formula, symmetry, method, mean atomic volume [A^3/atom], measured
lutetium yttrium chloride (LuYCl6), R-3, r²SCAN+rVV10, 26.6, -
manganese aluminum boride (MnAlB), Cmcm, DFT (r2SCAN), 10.5, -
intermetallic Eu2IrGa, Amm2, DFT (r2SCAN), 25.4, -
cesium cadmium iodide (Cs2CdI4), Fd-3m, r²SCAN+rVV10, 53.4, "Cs2CdI4 (P21/m): volume = 48.66 Å³/atom (295 K, diffraction)"
Li2ZnSiO4, I-42m, r²SCAN+U, 10.0, -
KPt2O6, P-31m, DFT (r2SCAN), 15.6, -
NbMnAs, P-62m, DFT (r2SCAN), 15.2, -
15R-SiC, -, DFT-PBE, 10.8, SiC (P3m1): volume = 10.34 Å³/atom (diffraction)
Ti2InC MAX phase, -, r²SCAN+rVV10, 14.9, -
titanium bromide (Ti2Br), P-3m1, rev-vdW-DF2, 19.8, -
K2CuAs, Cmcm, DFT (r2SCAN), 27.7, -
Rb3NpO5, P4/mmm, DFT (r2SCAN), 20.2, -
potassium lithium indium fluoride (K2LiInF6), Fm-3m, DFT (r2SCAN), 13.8, -
Co2ClF3, R-3m, r²SCAN+U, 15.5, -
cubic Cs3Sb, -, HSEsol, 46.2, -
hafnium tantalum tungsten carbide (HfTa2W2C5), R-3m, DFT (r2SCAN), 11.0, -